Simulation summary

## Kr (space group P6_3/mmc)
optB86b-vdW results
electron effective mass m*: 0.53 m_0
measured: Kr (solid, Fm-3m): electron mass 0.5 m_e (from Wannier series of methyl iodide impurity, impurity absorption spectra)

## C16H30Si2 (space group P-1), at 1 GPa
r²SCAN+D4 results
remark: doubtful
electron effective mass m*: 5.02 m_0

## C2N4O4S3 (space group C2/c), at 1.5 GPa
rVV10 results
electron effective mass m*: 2.60 m_0

## O7SrTi3 (space group P2_1/m), -2% uniaxial strain along [100]
r2SCAN results
electron effective mass m*: 1.80 m_0

## Cu2LaLuO4 (space group P-3m1)
r2SCAN results
electron effective mass m*: 0.79 m_0

## F6Sr2Zn (space group I4/mmm)
PBEsol results
electron effective mass m*: 0.53 m_0

## BaSrTl4O4 (space group P2/m)
r2SCAN results
electron effective mass m*: 0.32 m_0

## Mg2N4SnZr (space group P2/m)
MS-PBEl results
remark: doubtful
electron effective mass m*: 0.21 m_0

## BaBiLaO6Zr (space group R3)
PBEsol results
electron effective mass m*: 1.01 m_0

## Sr3Al3Si2SbO14 (space group P321)
optB88-vdW results
electron effective mass m*: 0.52 m_0

## beta-Mg2O7V2, +1% uniaxial strain along [010], other dimensions held
PBEsol results
remark: doubtful
electron effective mass m*: 4.79 m_0

## C8H10N2O6 (space group P1)
HSE06+D3 results
electron effective mass m*: 5.05 m_0

## Br3In, two-dimensional (2D) nanosheet
r2SCAN results
electron effective mass m*: 0.70 m_0

## C2H7N3O2 (space group P-1), at 2 GPa
r²SCAN+rVV10 results
electron effective mass m*: 2.86 m_0

## S6Sn2Zr (space group P-3m1)
rev-vdW-DF2 results
electron effective mass m*: 0.60 m_0

## C16H6Cl2N4 (space group P21/c), at 6 GPa
HSE06+D3(BJ) results
electron effective mass m*: 1.51 m_0

## CaO8Rb2Se2 (space group R-3m), -1.5% biaxial strain in the (0001) plane
vdW-DF-C09 results
electron effective mass m*: 0.49 m_0

## CsK2AsO4 (space group I-42m), +1% uniaxial strain along [110], other dimensions held
r2SCAN results
electron effective mass m*: 0.44 m_0

## Ga2S2Se3Zn2 (space group P-3m1)
SCAN+rVV10 results
electron effective mass m*: 0.14 m_0

## C4H12Br4FeAs (space group F-43m), at 1 GPa
LDA results
electron effective mass m*: 6.28 m_0

## RaBi2O6 (space group P-31m)
TASK results
electron effective mass m*: 0.55 m_0

## YOBr (space group R-3m)
LDA results
electron effective mass m*: 1.24 m_0

## C10H22 (space group P-1), at 2 GPa
rVV10 results
electron effective mass m*: 0.78 m_0

## B2GaLuO6 (space group R-3)
PBEsol results
electron effective mass m*: 0.58 m_0

## CdPb4S2Se3 (space group R-3m)
HSE06 results
electron effective mass m*: 0.16 m_0

## sphalerite-type CdSe, +2.4% biaxial strain in the (110) plane, other dimensions held
PBEsol results
electron effective mass m*: 0.04 m_0
measured: CdSe (F-43m): electron mass 0.119 m_e (film, doped, 10.5 nm, 4.2 K, cyclotron resonance)

## gamma-O2Se, -3% biaxial strain in the (001) plane, other dimensions held
r²SCAN+D3(BJ) results
electron effective mass m*: 1.69 m_0

## BrC3N (space group P2_1/m)
rev-vdW-DF2 results
electron effective mass m*: 0.99 m_0

## GeHfO3 (space group Pm-3m), at 9 GPa
PBEsol results
electron effective mass m*: 0.27 m_0

## Cl6HfIn2 (space group P-3m1)
SCAN+rVV10 results
electron effective mass m*: 0.76 m_0

## C30H12O4 (space group P-1), at 8 GPa
non-SCC DFTB+LJ (tight binding) results
remark: doubtful
electron effective mass m*: 2.78 m_0

## LaRb2SSbTe3 (space group Pm)
AM05 results
remark: doubtful
electron effective mass m*: 0.24 m_0